First-principles data

Compound & Symmetry & Case & Theory & Remark & Result & experiment \\
\hline
SiGe$_4$C & P3m1, #156 & +2.25% uniaxial strain along [1-100] & DFT (LDA) & - & V/N 18.1 A^3/atom & - \\
Hf3SSeTe4 & P3m1 & - & r²SCAN+rVV10 & - & V/N 28.4 A^3/atom & - \\
CeCuGe & P6$_3$/mmc, #194 & - & AM05+SOC & - & density of electronic states g(E) within roughly 0.2 eV on either side of the Fermi level 2.899 states/eV per atom; maximum site-projected spin moment 0.624 Bohr magnetons; maximum absolute m$_{orb}$ over all atomic sites 0.436 Bohr magnetons & ordered moment = 1.11 μB (for Ce, 1.5 K, neutron powder diffraction) \\
Cd$_3$ZnS$_2$Te$_2$ & R3m, #160 & - & PBEsol+D3(BJ) & - & calculated band gap 0.15 eV & - \\
sulphur trioxide & P2$_1$/c, #14 & - & GW (G0W0 from HSE06) & - & calculated direct band gap 9.775 eV & - \\
Ti$_2$NbIn & Fm-3m, #225 & - & DFT (PBEsol) & - & V/N 17.4 A^3/atom & - \\
Ti$_2$MoGe$_2$Si$_4$ & C222, #21 & - & hybrid DFT (HSE06) & - & ΔE$_f$ -0.48 eV/atom & - \\
Rb$_2$CaThS$_4$ & P2/m, #10 & - & DFT (r2SCAN) & - & electron effective mass 0.78 m_0 & - \\
Co$_2$GaGe & Fm-3m, #225 & - & hybrid DFT (HSE06) & - & calculated band gap 0.00 eV & - \\
In$_7$NP$_6$ & R3m, #160 & - & DFT (r2SCAN) & - & cell parameter a 4.092 angstrom; length of lattice vector c 70.22 angstrom; density 4.909 g/cm^3; mean distance to the closest neighbouring atom 2.470 angstrom & - \\
BaZrP2O8 & P-3m1 & - & DFT (r2SCAN) & - & ΔE$_f$ -3.13 eV/atom & - \\
Hf$_3$ZrTa$_2$Nb$_2$Ge$_4$ & C2, #5 & - & DFT (r2SCAN) & - & density of electronic states g(E) within roughly 0.4 eV on either side of the Fermi level 0.455 states/eV per atom; highest phonon frequency at q = 0 for the cell used in the calculation 278.3 1/cm; alloy formation enthalpy from the Immm parent compounds Zr$_2$TaNbGe$_2$ and Hf$_2$TaNbGe$_2$ 0.778 meV/atom & - \\
ordered In$_{0.4}$Al$_{0.6}$P & I-4m2, #119 & at 3 GPa & OFR2 & - & calculated direct band gap 1.469 eV & - \\
BaZnSi$_3$ & I-4m2, #119 & - & hybrid DFT (HSE06) & without LO-TO splitting & ω$_{max}$(Γ) 365 1/cm & - \\
V$_2$Cu & P2$_1$/m, #11 & - & hybrid DFT (HSE06) & without LO-TO splitting & ω$_{max}$(Γ) 290 1/cm & - \\
Sr2NH & P-3m1 & - & hybrid DFT (HSE06) & - & calculated direct band gap 2.655 eV & - \\